Computed values

At the rev-vdW-DF2 level, P4SeO7 (No. 2) (P = 4 GPa) shows a theoretical minimum vertical band gap of 2.917 eV. At the DFT (PBEsol) level, CaRuO4 (I41/amd) (-3% biaxial strain in the (001) plane) shows a theoretical minimum vertical band gap of 0.485 eV. At the HSE06 hybrid DFT level, ZnAg2SiO4 (No. 7) ((010) biaxial strain, ε = +1%) shows a theoretical minimum vertical band gap of 2.355 eV. At the GW (G0W0 from HSE06) level, GeSiO4 (F-43m) shows a theoretical minimum vertical band gap of 8.550 eV. At the HSE06 hybrid DFT level, GaIn4N5 (No. 87) ([100] axis strained uniaxially by +0.8%) shows a theoretical minimum vertical band gap of 2.116 eV, a ΔE vs. the undeformed cell of 0.506 meV atom⁻¹ and a uniaxial stress (tension positive) of 1.863 GPa. Experimentally, Ga0.2In0.8N (alloy, P63mc) has a band gap of 0.98 eV (film, 10 K, photoluminescence). According to r2SCAN+D3(BJ), C2N2O6S2 (C2/c) (at 1.5 GPa) has a theoretical minimum vertical band gap of 4.156 eV. At the HSE06 hybrid DFT level, GaAlIn3PAs4 (No. 5) ((100) biaxial strain, ε = -3%) (remark: doubtful: the cell may not be fully relaxed) shows a theoretical minimum vertical band gap of 1.259 eV and a ΔE vs. the undeformed cell of 17.23 meV atom⁻¹. At the N12-SX level, KSeO4 (P-1) shows a theoretical minimum vertical band gap of 5.504 eV. At the HSE06 hybrid DFT level, Ag4SiGeS6 (No. 8) (P = 6 GPa) shows a theoretical minimum vertical band gap of 2.346 eV. According to HSE06@PBE, Cd2Zn2SSeTe2 (No. 38) (ε_biax = -2.4% in the (001) plane, all other strains zero) has a theoretical minimum vertical band gap of 1.399 eV. According to GW (G0W0 from PBE), Si4Ge3Sn (No. 25) ((010) biaxial strain, ε = +1.5%) has a theoretical minimum vertical band gap of 0.831 eV. According to r2SCANh, In2Al2PAs3 (P3m1) has a theoretical minimum vertical band gap of 1.471 eV.